Simulation summary

La3Hf2N5 [I4/mmm] / r2SCAN / theoretical energy gap: 0.00 eV
orthorhombic tantalum germanide (Ta4Ge) [#58] / r2SCAN / theoretical energy gap: 0.00 eV
hexagonal rubidium radium arsenide (RbRaAs) [#194] / r2SCAN / theoretical energy gap: 0.85 eV
SmCuO3 [Pnma] / r²SCAN+U (remark: 4f levels left out) / theoretical energy gap: 0.45 eV
monoclinic GeO2 / HSE06 / theoretical energy gap: 4.15 eV; vs measured: GeO2 (rutile, P42/mnm): band gap 4.68 eV
KCrSe2 [Fd-3m] / r²SCAN+rVV10 / theoretical energy gap: 0.92 eV
Ni3AlSn [Pnma] / r2SCAN / theoretical energy gap: 0.00 eV
monoclinic palladium scandium oxide (PdSc2O4) [#14] / r2SCAN / theoretical energy gap: 1.62 eV
CdTeO2F2 [Cmcm] / HSE06 / theoretical energy gap: 4.97 eV
akimotoite (MgSiO3) [#148] / HSE06 / theoretical energy gap: 8.17 eV; vs measured: MgSiO3 (enstatite, Pbca): band gap 8.8 eV (300 K, normal-incidence specular reflectance)
hexagonal AlO(NO3) [#176], start: r²SCAN / GW (G₀W₀@r²SCAN) / theoretical energy gap: 7.68 eV
monoclinic magnesium gallium oxide (Mg2Ga2O5) [#10] / r2SCAN / theoretical energy gap: 3.89 eV
rhombohedral RbSbO3 [#148] / r2SCAN / theoretical energy gap: 3.45 eV
trigonal potassium gold telluride (KAu3Te2) [#164] / HSE06 / theoretical energy gap: 1.27 eV
orthorhombic rubidium iron sulfide (RbFe2S3) [#63] / HSE06 / theoretical energy gap: 2.41 eV
tetragonal niobium vanadium oxide (NbV3O10) [#115] / HSE06 / theoretical energy gap: 2.61 eV
tetragonal YFeGeH [#129] / PBEsol / theoretical energy gap: 0.00 eV
SeIBr [Pna21] / HSE06 / theoretical energy gap: 1.76 eV
hexagonal Ba4ZnScOsMoO12 [#186] / r²SCAN+U+rVV10 / theoretical energy gap: 1.09 eV
Li2MnS2 [I4/mmm] / HSE06 / theoretical energy gap: 2.74 eV
cubic Sr2AlAsO6 [#225] / HSE06 / theoretical energy gap: 3.26 eV
GeTcO4 [P21/c] / r2SCAN / theoretical energy gap: 1.12 eV
B-V2O5 [C2/c] / GW (G₀W₀@r²SCAN) / theoretical energy gap: 2.46 eV; vs measured: V2O5 (Pmmn): optical gap 2.31 eV (powder, diffuse reflectance)
tetragonal zinc aluminum selenide (ZnAl2Se4) [#98] / DD-r²SCANH with spin-orbit coupling / theoretical energy gap: 3.64 eV; vs measured: ZnAl2Se4 (I-4): band gap 3.68 eV (single crystal, 10 K, direct, from A exciton series limit, E||c, excitonic reflection spectra)
monoclinic calcium yttrium antimonide (Ca3Y2Sb4) [#4] / r2SCAN / theoretical energy gap: 0.25 eV
orthorhombic Ag2SnTe2S [#36] / G0W0 with spin-orbit coupling / theoretical energy gap: 0.44 eV
orthorhombic SrPtAs2O5 [#62] / r²SCAN+rVV10 / theoretical energy gap: 3.08 eV
NbWFe4 [P63mc] / PBEsol / theoretical energy gap: 0.00 eV
monoclinic silver bismuth oxide (AgBiO2) [#11] / HSE06 / theoretical energy gap: 2.21 eV
triclinic ScP3N6 [#2], without spin polarization / r²SCAN+rVV10 / theoretical energy gap: 3.15 eV
monoclinic copper selenide (CuSe) [#14] / HSE06 / theoretical energy gap: 0.25 eV
R-MnO2 / HSE06 / theoretical energy gap: 3.07 eV; vs measured: MnO2 (P42/mnm): band gap 0.26 eV (powder)